{"formula": "CdYTlTe3", "sg": "Cmcm, orthorhombic", "xc": "HSE06", "theoretical bandgap energy [eV]": 2.0}
{"formula": "NF3", "sg": "P213, cubic", "xc": "r²SCAN+rVV10", "density [g/cc]": 2.12, "atomization energy per atom [eV atom⁻¹]": 2.43}
{"formula": "Sn2Se3", "sg": "R-3, rhombohedral", "xc": "r2SCAN", "magnetic moment per atom [Bohr magnetons per atom]": 0.0}
{"formula": "PF3·2HF(110) surface", "sg": "P1, triclinic", "xc": "r²SCAN+rVV10", "surface energy [J/m2]": 0.1}
{"formula": "BiAsO4", "sg": "P21/m, monoclinic", "measured": "BiAsO4 (P21/c): volume = 13.35 Å³/atom (diffraction)", "xc": "r²SCAN+rVV10", "V/N [Å³ per atom]": 14}
{"formula": "Ti3Po2O10", "sg": "Pbcn, orthorhombic", "xc": "HSE06", "εs": 121}
{"formula": "Al3Zr3C", "sg": "Fd-3m, cubic", "xc": "r2SCAN", "shear modulus of elasticity [GPa]": 84, "E [GPa]": 209}
{"formula": "Al6Ga6Tb4Li", "sg": "Im-3m, cubic", "xc": "r2SCAN", "density [g/cc]": 6.34, "formation energy ΔEcp relative to the most competing phases [meV atom⁻¹]": 39, "electronic density of states at the Fermi level N(EF) [per eV per atom]": 0.35}
{"formula": "Ga3Rh3Ge4", "sg": "Im-3m, cubic", "xc": "r²SCAN, for the best-conducting or the mean polarisation", "remark": "above a zero of ε1 at 1.21 eV that is too damped to count", "lowest plasmon energy for the most conductive or the average polarisation [eV]": 17.48}
{"formula": "GaVO4", "sg": "P2/c", "xc": "r2SCAN", "shear modulus of elasticity [GPa]": 13, "E [GPa]": 29}
{"formula": "SnIn2ZnP4", "sg": "I-4, tetragonal", "case": "temperature: 300", "xc": "r²SCAN+rVV10", "lattice thermal conductivity along the c axis at 300 K (BTE, r2SCAN) [W/mK]": 38.30}
{"formula": "Bi4AuCu2ThLaBa", "sg": "Cc, monoclinic", "xc": "r²SCAN+rVV10", "density [g/cc]": 10.35, "atomization energy per atom [eV atom⁻¹]": 4.22}
{"formula": "Sc2Y2BaLi2Te6", "sg": "R-3m, rhombohedral", "xc": "HSE06", "V/N [Å³ per atom]": 28}
{"formula": "A15 Mo3Ge", "sg": "Pm-3n", "case": "gap: HSE06", "xc": "an index that was given by hand", "remark": "with an index that was given by hand", "mask-induced best-focus difference between two pitches [nm]": 5.4, "film thickness required to reach an optical density of 3 at 193 nm [nm]": 51, "image contrast of the mask's dense lines [%]": 95.7, "n_film(193 nm)": 2.00, "imaginary part of the film's refractive index at 193 nm": 2.07}
{"formula": "Mo3CsO9", "sg": "P6/mmm, hexagonal", "measured": "Mo3CsO9 (C2/m): volume = 15.06 Å³/atom (diffraction)", "xc": "r²SCAN+rVV10", "V/N [Å³ per atom]": 14}
{"formula": "LiAlO2", "sg": "P-4m2", "case": "element: Li", "xc": "r²SCAN, harmonic", "1D u_rms(Li) at 298 K (r2SCAN) [angstrom]": 0.094}
{"formula": "ZrNH", "sg": "F-43m, cubic", "xc": "TASK", "theoretical smallest vertical gap minus fundamental gap at the TASK level [eV]": 0.18}
{"formula": "Hf7ZnY8N16", "sg": "R-3m, rhombohedral", "xc": "r2SCAN", "transparency bandwidth above the lowest plasmon energy [eV]": 0.53, "hyperbolic window width ΔE [eV]": 0.00, "chroma in the L*a*b* color space": 60, "CIELAB lightness": 54, "CIELAB a*": 56, "CIE b*": 22}
{"formula": "alpha-Ga4GeO8", "measured": "volume = 10.84 Å³/atom (diffraction)", "xc": "r2SCAN", "V/N [Å³ per atom]": 11}
{"formula": "AlOs4Zr3", "sg": "R-3m, rhombohedral", "xc": "r2SCAN", "formation energy per atom [eV atom⁻¹]": -0.6}
{"formula": "Ca6Ta7N14", "sg": "P63/m", "xc": "r2SCAN", "largest local moment [μB]": 0.24, "Js [T]": 0.00, "Fermi-level spin polarization magnitude [%]": 0.00, "energy of the lowest non-ferromagnetic order relative to the ferromagnetic state [meV per magnetic atom]": -16}
{"formula": "Be5ZnAs2Se3", "sg": "Imm2", "xc": "r²SCAN+rVV10", "shear modulus of elasticity [GPa]": 53, "E [GPa]": 131}
{"formula": "NbBiO4(110) surface", "sg": "C2/c, monoclinic", "xc": "r2SCAN", "ionization potential [eV]": 6.1}
{"formula": "In11S16", "sg": "P-4m2, tetragonal", "xc": "r2SCAN", "superconducting gap variation over the Fermi surface (r2SCAN) [%]": 58, "clean-limit coherence length (r2SCAN) [nm]": 423, "defect-free London length λL with the r2SCAN functional [nm]": 127, "electron–phonon coupling constant times mean square phonon energy in r2SCAN [meV²]": 227, "logarithmic average phonon frequency ω_log in r2SCAN [meV]": 13.9}
{"formula": "V2Mn3Fe4Si3", "sg": "Imm2", "xc": "r2SCAN", "largest local moment [μB]": 2.71, "Js [T]": 0.27, "Fermi-level spin polarization magnitude [%]": 98, "energy of the lowest non-ferromagnetic order relative to the ferromagnetic state [meV per magnetic atom]": 9}
{"formula": "Mn4Al3Si4", "sg": "I4/mmm", "xc": "r2SCAN", "remark": "the magnetic order is undecided", "largest local moment [μB]": 0.49, "Js [T]": 0.08, "Fermi-level spin polarization magnitude [%]": 80, "energy of the lowest non-ferromagnetic order relative to the ferromagnetic state [meV per magnetic atom]": 0.0}
{"formula": "Sc3LiO3N", "sg": "Pm-3m, cubic", "xc": "PBEsol", "formation energy per atom [eV atom⁻¹]": -2.9}
{"formula": "K5ReC6N6", "sg": "C2/m, monoclinic", "xc": "DD-r²SCANH with spin-orbit coupling", "lowest direct band-to-band transition energy minus band gap in DD-r2SCANH [eV]": 0.06}
{"formula": "chalcopyrite BeSiN2", "case": "carriers: holes", "xc": "a model fitted to full electron-phonon transport (PBEsol, on bands fitted to HSE06's, with spin-orbit coupling)", "maximum p-type power factor (direction-averaged, from a model fitted to full matrix elements) [μW/(cm K²)]": 100}
{"formula": "Sn5O6", "sg": "P21/c, monoclinic", "xc": "HSE06+D3", "magnetic moment per atom [Bohr magnetons per atom]": 0.0}
{"formula": "Tc5W2Ge2", "sg": "I4/mmm, tetragonal", "xc": "r2SCAN", "V/N [Å³ per atom]": 14}
{"formula": "Zr8AlN7", "sg": "P63/mmc, hexagonal", "xc": "r²SCAN, for the best-conducting or the mean polarisation", "remark": "above a zero of ε1 at 3.60 eV that is too damped to count", "lowest plasmon energy for the most conductive or the average polarisation [eV]": 14.81}